Simulation summary

With PBEsol, we obtain for MoTi2ZrN4 (R3m, #160) a volume of 10.0 Å³ per atom.
Calculations on Ni4PdPt3 (P4mm, #99) with LDA yield an energy of formation of -0.03 eV per atom.
Calculations on rhombohedral BiAgSe2 with HSE06 yield a calculated smallest direct gap of 1.418 eV.
With PBEsol, we obtain for Cu2BiScSe4 (I-42m) a volume of 25.3 Å³ per atom.
With r2SCAN, we obtain for Nb2MnFeIr2Al2 (P-4m2) (+0.75% biaxial strain in the (001) plane) a volume of 14.8 Å³ per atom.
With rVV10, we obtain for ReTiV2S8 (Pm, #6) a density of states within about 0.4 eV of the Fermi level of 0.551 states/eV per atom and an energy relative to the Pmm2 order with 57% unlike pairs of 5.313 meV/atom.
With r2SCAN, we obtain for In2O3 (C2/m) a mean distance from the In site to its 6 nearest neighbours of 2.222 Å.
Calculations on Ga2Y (I41/amd, #141) with LDA yield a density of states within about 0.2 eV of the Fermi level of 0.461 states/eV per atom.
With SevenNet-l3i5 (machine-learned potential), we obtain for Ga2Zn2YSr (P-3m1, #164) an elastic constant C44 of 18.83 GPa, a Poisson's ratio (Hill average) of 0.309, a longitudinal speed of sound in a polycrystal of 3.792 km/s, a transverse speed of sound in a polycrystal of 1.993 km/s and an elastic Debye temperature of 233.9 K.
Calculations on Pt5Pd7 (Cm) with EAM (force field) yield a bulk modulus of 254 GPa.
With r2SCAN, we obtain for GeSiC3 (Imm2, #44) a lattice constant a of 2.802 Å, a lattice constant b of 16.17 Å, a lattice constant c of 4.395 Å, a density of 4.561 g/cm³, a mean distance to the nearest neighbour of 1.737 Å and a shortest distance from Si to its first shell of neighbours of 1.842 Å.
Calculations on CuGe (Immm, #71) (keeping the CuSi lattice) with LDA yield a density of states within about 0.2 eV of the Fermi level of 0.281 states/eV per atom and a mean Fermi velocity of 8.558 10⁵ m/s.
With r2SCAN, we obtain for AgYSrSe3 (Cmcm, #63) (biaxial ε∥ = +0.5%, (100) plane) a mean electron mass of 0.69 electron masses.
With PET-OMAD-S+D3(BJ) (machine-learned potential), we obtain for C20H8N2S4 (P21) (at 4.5 GPa) a volume of 9.5 Å³ per atom. Experimentally, C20H8N2S4 (P21) at ambient pressure has a volume of 12.16 Å³/atom (298 K, diffraction).
Calculations on C6H10Cl4N4Sn (P-1, #2) with HSE06+D3(BJ) (remark: doubtful) yield a mean electron mass of 3.26 electron masses.
With r2SCAN, we obtain for LiNi5P (P4/mmm, #123) (under uniaxial strain of +1.5% in the [110] direction) a density of states within about 0.2 eV of the Fermi level of 0.835 states/eV per atom, a spin polarisation near the Fermi level of -58.72 %, a largest spin moment on one atom of 0.511 μB, an energy relative to the unstrained cell of 1.492 meV/atom and a uniaxial stress, positive in tension of 2.831 GPa.
With PET-MAD-S 1.6 (machine-learned potential), we obtain for BiAgRbCs (Amm2, #38) an energy of formation of -0.42 eV per atom.
With SCAN+rVV10, we obtain for XeC2O4F2 (C2/m, #12) (at p = 3 GPa) a mean electron mass of 1.97 electron masses.
Calculations on C3H6N8 (P-1, #2) (at p = 1 GPa) with r²SCAN+D3(BJ) yield a volume of 8.0 Å³ per atom. Measurements on C3H6N8 (P-1) at ambient pressure find a volume of 8.57 Å³/atom (150 K, diffraction).
With MS1, we obtain for CoIr2W (I4/mmm, #139) (ferromagnetic alignment) (remark: doubtful) a volume of 13.6 Å³ per atom.
With rVV10, we obtain for Sn2TaS6 (R-3, #148) ([11-20], [0001] shear strain component = +0.75%) a density of states within about 0.2 eV of the Fermi level of 0.256 states/eV per atom, an energy relative to the unstrained cell of 0.038 meV/atom and a shear stress of 0.070 GPa.
With r²SCAN+SOC, we obtain for NiMn2Fe (P2/m, #10) a density of states within about 0.2 eV of the Fermi level of 1.230 states/eV per atom, a largest spin moment on one atom of 2.790 μB and a largest orbital moment on one atom, in size of 0.055 μB.
With HSE06, we obtain for Cd2Mg2Cs4Sb3P (Fmm2, #42) (at p = 1.5 GPa) a lattice constant a of 9.513 Å, a lattice constant b of 9.544 Å, a lattice constant c of 17.44 Å, a density of 5.039 g/cm³, a mean distance to the nearest neighbour of 3.077 Å and a mean distance from the P site to its 4 nearest neighbours of 2.697 Å.
With r²SCAN-L, we obtain for Mo2Co4NbTa (P-4m2, #115) a density of states within about 0.2 eV of the Fermi level of 1.343 states/eV per atom.